DFT results

| crystal | experimental value | method | calculated minimum direct band gap [eV] |
|---|---|---|---|
| tetragonal SrTiO3 | band gap 3.2 eV (single crystal, 4.2 K, spectroscopic ellipsometry) | GGA-PBEsol | 1.981 |